SrBaSbI [R3m] / rev-vdW-DF2 / cell volume per atom: 43.1 Å3/atom
NiRu₄Nb₃ [I4/mmm] / PBEsol / S-wave velocity of the polycrystalline material: 2.901 km s⁻¹ / Debye temperature (elastic): 396.5 K
Ru₂InP [Cmcm] / PBEsol / E_form: -0.35 eV atom⁻¹
C₈H₅BrN₄ [P-1], 3 GPa / HSE06+D3(BJ) / calculated min. direct gap: 3.546 eV
ZrHfS₃Se [Pm] / vdW-DF2 / cell volume per atom: 25.6 Å3/atom
InPd₆V [P4/mmm], 5 GPa / rVV10 / cell volume per atom: 15.4 Å3/atom
Mo3Te4 [R-3], +1% uniaxial strain along [0001] / HSE06 / cell volume per atom: 25.8 Å3/atom; vs experiment: unstrained Mo3Te4 (R-3): volume = 24.94 Å³/atom (293 K, diffraction)
NiSiP2 [P-4m2] / MACE-MPA-0 (machine-learned potential) (remark: without LO-TO splitting) / maximum zone-center phonon frequency (no LO-TO splitting): 344 1/cm
SnPb₃S₃Se [R3m] / PET-OMAD-S (machine-learned potential) / E_form: -0.52 eV atom⁻¹
Fe₃N₈ [R-3m], uud state / HSE06 / largest single-site spin moment (m_max): 1.001 μB / energy referenced to the calculation started from parallel spins: 44.04 meV per Fe atom
CoCaF₅ [C2/m] / MACE-MPA-0 (machine-learned potential) / cell volume per atom: 15.6 Å3/atom
gadolinium orthoniobate [C2/c] / r2SCAN / cell volume per atom: 12.7 Å3/atom